Simulation summary

Crystal; Space group; Case; Theory; Result; experiment
tetragonal ordered AlAs0.25Sb0.75; I-42m; -; OFR2; mean electron mass 0.23 electron masses; -
monoclinic ZnAs2; -; Al substituting for Zn (site 1 of 2), substitution level 1/16; r2SCAN meta-GGA; "lattice constant a 9.243 Å; lattice constant b 7.684 Å; lattice constant c 8.084 Å; mean distance from the doped site to its 4 nearest neighbours 2.471 Å; change in volume per atom 0.420 %"; -
monoclinic Sn3Al2Zn3N8; Pm; Ge substituting for Sn (site 1 of 3), substitution level 1/6; DFT (PBEsol); density of states within about 0.4 eV of the Fermi level 0.120 states/eV per atom; -
awaruite (FeNi3); -; -; EAM (force field); volume 10.4 Å³ per atom; volume = 11.14 Å³/atom (diffraction)